1. anatase titanium dioxide, at 7.5 GPa: GFN1-xTB (tight binding) calculated minimum direct energy gap 1.709 eV [expt.: TiO2 (anatase, I41/amd) at ambient pressure: smallest direct gap = 3.5 eV]
2. rock-salt zirconium nitride, +1.2% biaxial strain in the (001) plane: GGA-PBEsol bulk resistivity at room temperature 12 μΩ cm [expt.: unstrained ZrN (NaCl type, Fm-3m): resistivity = 13.6 μΩ cm (298 K)]
3. InAl2P2As (I-4m2): PET-OMAD-S (machine-learned potential) cell volume per atom 23 Å^3/atom
4. 3C-SiC (F-43m), -1% uniaxial strain along [001]: GGA-PBEsol cell volume per atom 10 Å^3/atom [expt.: unstrained SiC (F-43m): volume = 10.35 Å³/atom (diffraction)]
5. Na2MgZnAs2 (P-4m2): PET-OMAD-S (machine-learned potential) B0 36 GPa
6. ordered In0.25Ga0.25Al0.5N (I-4): PET-OMat-S (machine-learned potential) cell volume per atom 12 Å^3/atom
7. gamma-titanium aluminide: DFT-LDA near-Fermi-level density of states (DOS, window half-width ≈ 0.4 eV) 0.883 states/eV per atom
8. cuprite cuprous oxide, +1.5% biaxial strain in the (001) plane: GGA-PBEsol lowest Γ-point phonon frequency excluding acoustic modes (imaginary reported as negative) 64.18 cm⁻¹